Crystal  Space group  Case  experiment  Theory  Result
chalcopyrite MgSiP2  I-42d  +3% uniaxial strain along [100], other dimensions held  unstrained MgSiP2 (chalcopyrite, I-42d): band gap 2.34 eV (UV-vis-NIR transmittance)  hybrid DFT (HSE06)  calculated minimum direct energy gap 2.012 eV
KNa2SbO4  No. 121  -  -  PET-OMAD-S (machine-learned potential)  C44 18.06 GPa; isotropic Poisson ratio (VRH) 0.318; longitudinal sound speed in the polycrystalline material 4.044 km/s; polycrystalline transverse sound velocity 2.088 km/s; Debye characteristic temperature from elastic data 273.8 K
Cd3Zn3S2Te4  No. 156  -  -  HISS  calculated minimum direct energy gap 1.259 eV
Ru2Cu2Zn3Cd  No. 69  -  -  DFT-PBEsol  electronic DOS in a window of about ±0.2 eV centered on the Fermi energy 0.421 states/eV per atom
alpha-O  C2/m  -  -  HSE06+D3  V/N 18.9 Å³ per atom
kotulskite (PdTe)  -  +1.2% biaxial strain in the (10-10) plane  unstrained PdTe (NiAs type, P63/mmc): a = 4.152, c = 5.672 Å (298 K); unstrained PdTe (kotulskite, nickeline type, P63/mmc): density 9.18 g/cm³  DFT (r2SCAN)  lattice parameter c 5.805 Å; density ρ 8.867 g/cm^3; average nearest-neighbor distance 2.790 Å; shortest Te nearest-neighbour distance 2.790 Å; maximum first-shell bond length around tellurium 2.826 Å; out-of-plane strain normal to (10-10) -1.570 %
Nb2VRh  P4/mmm  -  -  optB88-vdW  electronic DOS in a window of about ±0.2 eV centered on the Fermi energy 0.880 states/eV per atom; ⟨vF⟩ 2.808 10⁵ m/s
wurtzite InN  -  +1.5% uniaxial strain along [1-100]  -  DFT (r2SCAN)  mean transverse strain ε_trans -0.471 %